DFT results

Within OFR2, CaGa2O7Sb2 in R32, #155 is found to have an E_form of -1.87 eV atom⁻¹.
Within HSE06, ZrCuSiAs-type LaZnAsO in P4/nmm is found to have a computed smallest direct gap of 1.353 eV. In the lab, it shows a band gap of 1.5 eV (tetragonal ZrCuSiAs-type, quoted from earlier work).
Within HSE06, Be4Se3S in Amm2 is found to have a computed electronic band gap of 3.65 eV.
Within r2SCAN, Ca2HN2 in C2/c, #15 is found to have a cell volume per atom of 14.8 Å³/atom.